Simulation summary

crystal, space group, case, method, remark, result, observed
MnP-type FeP, "Pnma, orthorhombic", +2% isotropic strain within the (001) plane, PET-OMat-S (machine-learned potential), not the ground state, strain energy Es 10.49 meV per atom; average in-plane stress (tensile positive) 7.096 GPa, -
LuY2Ni3Sb3, "P3m1, trigonal", [11-20] axis strained uniaxially by +2%, PET-MAD-S 1.6+D3(BJ) (machine-learned potential), -, cell volume per atom 20.6 Å^3/atom, -
Zr3CN, "R-3, rhombohedral", -, DFT (PBEsol), -, electronic density of states near the Fermi level (within about 0.2 eV) 0.726 states/eV per atom, -
ordered CsI0.5Br0.5, "Fm-3m, cubic", -0.8% isotropic strain within the (001) plane, SevenNet-0 (machine-learned potential), -, strain energy Es 0.226 meV per atom; average in-plane stress (tensile positive) -0.084 GPa, -
ordered Hf0.5Ti0.5Si2, "Amm2, orthorhombic", [100] axis strained uniaxially by -1.5%, DFT (PBEsol), -, electronic density of states near the Fermi level (within about 0.2 eV) 0.236 states/eV per atom; strain energy Es 2.844 meV per atom; uniaxial tensile stress (negative in compression) -3.743 GPa, -
IrCoNiAl3, "P4mm, tetragonal", -, DFT (PBEsol), -, formation enthalpy -0.74 eV/atom, -
CuPt-ordered In0.5Ga0.5Sb, -, +0.75% isotropic strain within the (0001) plane, DFT (PBEsol), -, lowest zone-centre optic mode frequency (negative when imaginary) 35.46 cm⁻¹, -
CrFeO3, "R-3, rhombohedral", -, r2SCAN meta-GGA, -, maximum spin magnetic moment on a single atom 4.060 Bohr magnetons, -
Cr2Se3, "R-3, rhombohedral", -, PET-OMat-S (machine-learned potential), -, cell volume per atom 20.6 Å^3/atom, volume 19.49 Å³/atom (diffraction)
AuBr, -, "2D sheet, +1.5% in-plane uniaxial strain perpendicular to the shortest lattice vector", HSEsol, -, ionisation energy 6.05 eV, -
MoSSe, "P-6m2, hexagonal", -0.8% isotropic strain within the (0001) plane, PW91, -, computed bandgap energy 0.76 eV, "MoSSe (Janus 1H monolayer, P3m1): optical gap 1.75 eV (monolayer, 77 K, photoluminescence)"
Si2CGe, "P3m1, trigonal", "+1% biaxial strain parallel to (0001), zero out-of-plane strain", DFT-LDA, -, electronic density of states near the Fermi level (within about 0.4 eV) 0.173 states/eV per atom, -